We ran LDA on CaCoPtSi₂ (I4̄m2) and found that its DOS within ~0.2 eV of EF is 0.609 states/eV per atom, its spin polarisation in the vicinity of the Fermi level is 2.24 % and its maximum local spin moment is 0.383 μ_B.
When CsCl-type RhIn (Pm-3m) (+0.5% biaxial strain in the (110) plane) is calculated with r2SCAN+rVV10, the DOS within ~0.2 eV of EF is 0.574 states/eV per atom, the average electron speed at the Fermi level is 3.929 10⁵ m/s, the energy relative to the unstrained structure is 0.456 meV/atom and the average of the two in-plane principal stresses (tension taken as positive) is 1.103 GPa.
When TiPd₂Ag₄ (C2/m) is calculated with BEEF-vdW, the DOS within ~0.2 eV of EF is 0.498 states/eV per atom.
When Ba₂AuCuAs₂ (P6̄m2) (at 6 GPa) is calculated with LDA, the DOS within ~0.2 eV of EF is 0.108 states/eV per atom.
When SrNbSb₂ (R3̄m) is calculated with BLYP, the DOS within ~0.2 eV of EF is 0.736 states/eV per atom and the average electron speed at the Fermi level is 2.857 10⁵ m/s.
We ran AM05 on SrAg₄ (I4/mmm) (+1.6% biaxial strain in the (100) plane, other dimensions held) and found that its DOS within ~0.2 eV of EF is 0.359 states/eV per atom, its energy relative to the unstrained structure is 4.990 meV/atom and its average of the two in-plane principal stresses (tension taken as positive) is 2.030 GPa.
When ordered In₀.₅Ga₀.₅N (Cmmm) is calculated with HSE06, the DOS within ~0.2 eV of EF is 0.247 states/eV per atom.
We ran r²SCAN on UPdAs₂ (P4/nmm) and found that its DOS within ~0.2 eV of EF is 0.750 states/eV per atom, its spin polarisation in the vicinity of the Fermi level is 59.03 % and its maximum local spin moment is 1.724 μ_B. In the lab, it shows an ordered moment of 1.69 μB (for U, 8.7 K, neutron diffraction).
We ran optB86b-vdW on SnCN₂ (R3̄m) (on the lattice of ZnCN2) and found that its DOS within ~0.2 eV of EF is 0.153 states/eV per atom and its average electron speed at the Fermi level is 6.583 10⁵ m/s.
We ran LDA on Ga₅N₂PSb₂ (R3m) (at 10 GPa) and found that its DOS within ~0.2 eV of EF is 0.258 states/eV per atom.
We ran r2SCAN+SOC on MnFe₂Al (F4̄3m) (remark: not the ground state) and found that its DOS within ~0.2 eV of EF is 0.370 states/eV per atom, its maximum local spin moment is 3.354 μ_B and its max. abs. orbital moment on a single atom is 0.052 μ_B.
When rhombohedral perovskite LaNiO₃ (+2.4% uniaxial strain along [1-100]) is calculated with TM (remark: doubtful: the differences between the cells may be largely numerical noise or rounding), the DOS within ~0.2 eV of EF is 0.307 states/eV per atom.
When rocksalt vanadium mononitride (Fm3̄m) is calculated with r²SCAN, the DOS within ~0.2 eV of EF is 0.838 states/eV per atom and the average electron speed at the Fermi level is 4.347 10⁵ m/s.
We ran LDA+SOC on AlB2-type niobium diboride and found that its DOS within ~0.2 eV of EF is 0.330 states/eV per atom and its average electron speed at the Fermi level is 8.325 10⁵ m/s.
We ran LDA on NbMoIr₆ (P6̄m2) and found that its DOS within ~0.2 eV of EF is 0.497 states/eV per atom.
We ran r²SCAN on ordered Hf₀.₂₅Zr₀.₂₅Ti₀.₅N (R3m) (at 3 GPa) and found that its DOS within ~0.2 eV of EF is 0.332 states/eV per atom.
We ran PBEsol on MnFe₄Pt₄Ni (P4mm) and found that its DOS within ~0.2 eV of EF is 0.720 states/eV per atom, its spin polarisation in the vicinity of the Fermi level is -33.97 % and its maximum local spin moment is 3.401 μ_B.
We ran rev-vdW-DF2 on ScGeSbSe4 (R3m) (-0.8% biaxial strain in the (0001) plane) and found that its DOS within ~0.2 eV of EF is 0.076 states/eV per atom, its energy relative to the unstrained structure is 1.056 meV/atom and its average of the two in-plane principal stresses (tension taken as positive) is -0.763 GPa.
When Ta₆V₂Pd (Immm) (+1.5% uniaxial strain along [010], other dimensions held) is calculated with r2SCAN+SOC, the DOS within ~0.2 eV of EF is 0.890 states/eV per atom.
When Pd6S (R-3m) is calculated with SCAN, the DOS within ~0.2 eV of EF is 0.827 states/eV per atom.
We ran PBEsol on IrNiCu5 (Cm) and found that its DOS within ~0.2 eV of EF is 0.597 states/eV per atom.
When Ta₃WB₃ (R3m) (at 3 GPa) is calculated with PBEsol, the DOS within ~0.2 eV of EF is 0.422 states/eV per atom.
When Zr2PdMn3Al2 (P3m1) (+0.8% biaxial strain in the (10-10) plane) is calculated with HSE06, the DOS within ~0.2 eV of EF is 0.260 states/eV per atom, the spin polarisation in the vicinity of the Fermi level is -7.38 % and the maximum local spin moment is 4.106 μ_B.
We ran r²SCAN on Ru₂CoSn (F4̄3m) (on the lattice of Fe2CoSn) and found that its DOS within ~0.2 eV of EF is 0.570 states/eV per atom, its average electron speed at the Fermi level is 4.085 10⁵ m/s, its spin polarisation in the vicinity of the Fermi level is -6.47 % and its maximum local spin moment is 1.738 μ_B.
We ran r2SCAN+rVV10 on WSbBi (I4/mmm) (-0.8% uniaxial strain along [001]) and found that its DOS within ~0.2 eV of EF is 0.423 states/eV per atom, its energy relative to the unstrained structure is 0.418 meV/atom and its uniaxial stress σ (positive in tension) is -0.427 GPa.
When ordered BaSn₀.₅Ge₀.₅O₃ (P4/mmm) (+2.4% biaxial strain in the (001) plane) is calculated with PBEsol, the DOS within ~0.2 eV of EF is 0.180 states/eV per atom, the energy relative to the unstrained structure is 13.26 meV/atom and the average of the two in-plane principal stresses (tension taken as positive) is 6.670 GPa.
When ordered InAs₀.₂Sb₀.₈ (R3m) is calculated with AM05, the DOS within ~0.2 eV of EF is 0.047 states/eV per atom.
We ran HSE06 on HfNi₄Cd (F4̄3m) and found that its DOS within ~0.2 eV of EF is 0.509 states/eV per atom, its G_Hill is 73.12 GPa, its Hill-averaged Young's modulus is 192.8 GPa, its C11 is 256.5 GPa, its C12 is 137.2 GPa and its C44 is 83.78 GPa.
When CuSb (P21/m) is calculated with HSE06, the DOS within ~0.2 eV of EF is 0.328 states/eV per atom and the average electron speed at the Fermi level is 11.48 10⁵ m/s.
We ran rMS-RPBEl on Hf4MoWPb2 (P4/mmm) and found that its DOS within ~0.2 eV of EF is 0.489 states/eV per atom.
When Ta₂Mn₃Al (Cmmm) is calculated with PBEsol, the DOS within ~0.2 eV of EF is 0.744 states/eV per atom, the spin polarisation in the vicinity of the Fermi level is -73.02 % and the maximum local spin moment is 0.786 μ_B.
We ran r²SCAN on TaCo₂Al₅ (I4/mmm) (at 6 GPa) and found that its DOS within ~0.2 eV of EF is 0.148 states/eV per atom.